First-principles data

Formula, Symmetry, Theory, Remark, Volume [Å³/atom], observed
AlHf₂N, R3̄m, PBEsol, -, 15, -
Ge₃PdPt₅, Amm2, r2SCAN+SOC, -, 15, -
MoCoGa, F-43m, r2SCAN, -, 14, -
LaMg₂Pd, Cmcm, HSE06, -, 24, -
Ti₅Zr, P6̄2m, r2SCAN, -, 18, -
Ga2Al3As5, Cm, r2SCAN, -, 23, -
Au3SbBi2, Cmcm, PBEsol, -, 24, -
Ga₄RhSc₅, P4/mmm, PET-OMat-S (machine-learned potential), -, 19, -
HfLiPbRh, F4̄3m, PBEsol+SOC, -, 17, -
GaMg₂, P6₃/mmc, r2SCAN+D4, -, 20, GaMg2 (P-62c): volume = 20.15 Å³/atom (diffraction)
Al₂GaO₆Sc, P3̄m1, PBEsol, -, 10, -
Si4C3Sn, R3m, r2SCAN, -, 14, -
TiW₃, Fm3̄m, PET-OMAD-S (machine-learned potential), -, 16, -
Mg₃N₄W, C2/m, r2SCAN, -, 12, -
Ba2Sr2Ca3, P-1, PBEsol, -, 48, -
Au₅Hg₂Pd₂, C2/m, SOGGA, -, 17, -
FeMn₅Pt₄, Amm2, PET-OMat-S (machine-learned potential), doubtful: it relaxed to a cell whose proportions differ from the given one's by over 8%, 14, -
BiCd₂Na₂P, Cm, PET-OMat-S (machine-learned potential), -, 27, -
Ga₄Y, Imma, PBEsol, -, 18, -
SrHg2InSb, C2/m, PET-OMAD-S (machine-learned potential), -, 27, -
La2Fe2CoPtB4, C222, HSEsol, -, 14, -
AgAu3Sb, C2/c, HSE06, -, 19, -
AgBa₂CuO₄, P4/mmm, PBEsol, -, 16, -
Pb₂Pd, I4/mcm, MACE-MPA-0 (machine-learned potential), -, 24, volume = 22.95 Å³/atom (diffraction)